AuKH3 (I4/mmm) by PBEsol => volume 13.4 Å³/atom
Ga3Al3N5P (Pmm2) by r2SCAN => volume 12.2 Å³/atom
TaNbS2Te2 (P3m1) by r²SCAN+D3(BJ) => volume 23.1 Å³/atom
orthorhombic bismuth selenide, +1.5% equibiaxial strain in (001) by GFN1-xTB (tight binding) (remark: doubtful: it relaxed to a cell whose proportions differ from the given one's by over 8%) => volume 25.5 Å³/atom [measured: unstrained Bi2Se3 (Pnma): volume = 28.11 Å³/atom (diffraction)]
Zn2HgMgS3Se (Cm) by PBEsol => volume 22.3 Å³/atom
CoMn4Nb (F-43m) by PET-OMat-S (machine-learned potential) => volume 12.1 Å³/atom
Pb3PdP4 (I-42m) by SevenNet-l3i5 (machine-learned potential) => volume 27.4 Å³/atom
C15 Ni2Pu (Fd-3m) by LDA => volume 13.7 Å³/atom [measured: volume = 15.29 Å³/atom (diffraction)]
MoNb7 (P4/mmm) by r²SCAN+SOC => volume 17.7 Å³/atom
Al3Cu2NiHfSc2 (Amm2) by r2SCAN => volume 16.1 Å³/atom
Bi2Te3 (bismuth telluride) (P-3m1), -1% equibiaxial strain in (0001) by rev-vdW-DF2 => volume 35.4 Å³/atom [measured: unstrained Bi2Te3 (R-3m): volume = 33.87 Å³/atom (diffraction)]
C6H18SSi2 (C2/c) by r²SCAN+D3(BJ) => volume 9.8 Å³/atom [measured: volume = 10.43 Å³/atom (100 K, diffraction)]
Ge2Bi2Se5 (Cm) by HSE06 => volume 28.0 Å³/atom
ZrMoNi2Si4 (P4mm) by PET-OMat-S (machine-learned potential) => volume 14.2 Å³/atom
ordered Ba0.75Ca0.25S (I4/mmm) by r2SCAN => volume 30.9 Å³/atom
CSe (Pnma), P = 1 GPa by PET-OMat-S+D3(BJ) (machine-learned potential) (remark: doubtful: it relaxed to a cell whose proportions differ from the given one's by over 8%) => volume 22.1 Å³/atom
Au4W (I4/m), +2% strain applied along the [100] axis by r2SCAN => volume 17.1 Å³/atom
W3MoO12 (I4mm), at 9 GPa by r2SCAN => volume 13.4 Å³/atom
Al3NbMo4 (P4/mmm), -1.5% biaxial strain in the (100) plane by r2SCAN => volume 15.4 Å³/atom
PdSi2 (Fm-3m) by PET-MAD-S 1.6 (machine-learned potential) => volume 16.0 Å³/atom
Pb3MgS4 (R-3m) by PBEsol => volume 23.6 Å³/atom
Ni5Mo3 (Pmm2) by r2SCAN => volume 12.4 Å³/atom
Z-phase CrNbN by PBEsol => volume 10.9 Å³/atom [measured: volume = 11.36 Å³/atom (diffraction)]
Sn3Rh4HfLa2 (P-4m2) by r2SCAN => volume 21.8 Å³/atom
HgAsP (C2) by PBEsol => volume 21.4 Å³/atom
TaWSSe3 (P-3m1), at 8 GPa by r²SCAN+D3(BJ) => volume 18.4 Å³/atom
AlCu3Ag4 (I4/mmm) by EAM (force field) => volume 15.4 Å³/atom
Sb4GaP3As2 (Cm) by PBEsol => volume 22.3 Å³/atom
YLa3Mg2O8 (Amm2) by MACE-MPA-0 (machine-learned potential) => volume 13.4 Å³/atom
GaHgNi2 (P4_2/mmc) by SevenNet-0 (machine-learned potential) => volume 14.3 Å³/atom
Ne (Fm-3m) by rVV10 (remark: doubtful: two programs disagree under rVV10) => volume 18.5 Å³/atom
ordered Cd0.5Hg0.5O (P4/nmm) by r2SCAN => volume 13.7 Å³/atom [measured: Cd0.5Hg0.5O (C2/m): volume = 15.04 Å³/atom (diffraction)]